cubic boron nitride [F-43m, No. 216] by HSE06 => ε$_∞$ 4.40; vs measured: electronic permittivity = 4.5 (zincblende)
defect chalcopyrite mercury indium selenide by r2SCAN => lattice parameter a 5.946 Å, lattice parameter c 11.650 Å; vs measured: a = 5.764, c = 11.8 Å
hcp thulium by PBEsol, Reuss's bound at 300 K, on the crystal relaxed again in that => compression modulus 46 GPa; vs measured: bulk modulus = 44.5 GPa (CRC handbook value)
chalcopyrite CdSnP2 [I-42d] by HSE06 => lattice parameter a 5.933 Å, lattice parameter c 11.585 Å; vs measured: a = 5.901, c = 11.514 Å (chalcopyrite, 298 K)
Cu2MgSiS4 [Pmn21] by r2SCAN => formation enthalpy -0.85 eV atom⁻¹
rock-salt barium sulphide by revTPSS => isotropic shear modulus 25.1 GPa, isotropic modulus of elasticity E 63.0 GPa, Poisson's ratio of a randomly oriented polycrystal 0.257, C11 97.2 GPa, C12 16.3 GPa, C13 16.3 GPa
D024 TiPd$_3$ [P6$_3$/mmc, No. 194] by revPBE => lattice parameter a 5.584 Å, lattice parameter c 9.119 Å; vs measured: a = 5.489, c = 8.964 Å (DO24)
Mg3Al2Si3O12 [Ia-3d] by r2SCAN0 => volume 9.2 Å^3/atom; vs measured: volume = 9.40 Å³/atom (diffraction)
Ca$_3$Al$_2$Si$_3$O$_{12}$ garnet by vdW-DF3-opt2 => formation enthalpy -3.26 eV atom⁻¹; vs measured: formation enthalpy = -6632.8 kJ/mol (grossular, 298 K, calorimetry)
cubic Ni$_2$NbSn [Fm-3m, No. 225] by vdW-DF-cx => longitudinal sound speed 5.06 km/s, transverse sound velocity 2.06 km/s, Debye temperature θ$_D$ 273 K; vs measured: Debye temperature = 208 K (Heusler)
trigonal ferrous bromide [P-3m1, No. 164] by rev-vdW-DF2 => calculated bandgap energy 0.00 eV
Li3Al2 [R-3m] by revPBE+D3 => lattice parameter a 4.312 Å, lattice parameter c 13.521 Å; vs measured: a = 4.482, c = 14.18 Å (powder X-ray diffraction)
tetragonal beryllium sulphate [I-4, No. 82] by MACE-MPA-0 (a learned potential that was trained on PBE), at its own relaxed structure and not DFT's => volume 12.4 Å^3/atom; vs measured: volume = 11.59 Å³/atom (diffraction)
tetragonal lanthanum copper oxyselenide [P4/nmm, No. 129] by SCAN => formation enthalpy -2.22 eV atom⁻¹
trigonal strontium digermanide [P-3m1, No. 164] by HSEsol => lattice parameter a 4.079 Å, lattice parameter c 5.124 Å; vs measured: a = 4.104, c = 5.165 Å (experimental value quoted from Evers et al.)
B19 TiPd by r2SCAN => formation enthalpy -0.56 eV atom⁻¹